First-principles data

When Ni3PtB (space group Pm-3m) is calculated with r2SCAN, the B_0 is 216 GPa.
We ran r2SCAN on monoclinic thorium oxyfluoride (ThOF2) (space group P21/m) and found that its calculated smallest direct gap is 5.74 eV.
When monoclinic As4F2Hf2O13 (space group C2) is calculated with an optimally tuned hybrid (PBE-based, with a spin-orbit correction), the calculated optimally tuned hybrid-functional separation between the lowest direct gap and the fundamental gap is 0.02 eV.
In the lab, AgInTe2 (I-42d) shows a volume of 33.02 Å³/atom (diffraction). When tetragonal silver indium telluride (AgInTe2) (space group I-42d) is calculated with PBE, the volume is 35.0 Å³ per atom.
We ran r2SCAN+U+rVV10 on Fe2OF4·4H2O (space group C2/m) and found that its calculated band-gap energy is 3.57 eV.
We ran r2SCANh on trigonal Li2MgS2 (space group P-3m1) and found that its volume is 16.0 Å³ per atom.
When monoclinic CoGeLi2O4 (space group Pc) is calculated with r2SCAN+U, the ρ is 4.00 g/cm^3 and the decomposition energy ΔE_d (compound minus competing phases) is -29 meV per atom.
We ran r2SCAN+U+rVV10 on Tl8Co3Cl14 (space group C2) (remark: the magnetic order is undecided) and found that its site magnetic moment (max.) is 2.57 Bohr magnetons, its μ_0M_s is 0.05 T and its FM stabilisation energy against the most favourable competing order is -16 meV per magnetic atom.
When orthorhombic MnNi2 (space group Pnma) is calculated with r2SCAN (remark: the magnetic order is undecided), the net magnetic moment μ is 1.69 μB/atom.
We ran PBEsol+DMFT at 600 K with a fixed double counting on rhombohedral Al3Co3FeNi (space group R-3m) (double counting: fixed, kelvin: 600) and found that its relative DMFT spectral weight of the magnetic ions at the poorer gap edge (taken as 0 for no gap or a gap set by a wide band) is 0.0 %.
We ran r2SCAN on orthorhombic B4Mo3Ni2V (space group Amm2) and found that its volume is 10.0 Å³ per atom.
We ran r2SCAN on orthorhombic LaOSbSe2 (space group Pmn21) and found that its ΔH_f is -1.87 eV/atom.
When tetragonal BC2LiN4 (space group I-42d) is calculated with r2SCAN+rVV10, the net magnetic moment μ is 0.00 μB/atom.
When DyAgS2 (space group R-3m) is calculated with rev-vdW-DF2, the ΔH_f is -1.37 eV/atom.
When tetragonal CoNb4Si (space group P4/mcc) is calculated with r2SCAN, the net magnetic moment μ is 0.00 μB/atom.
We ran PBE on orthorhombic Cu2Sc2Si3Zr (space group Cmcm) and found that its ΔH_f is -0.69 eV/atom.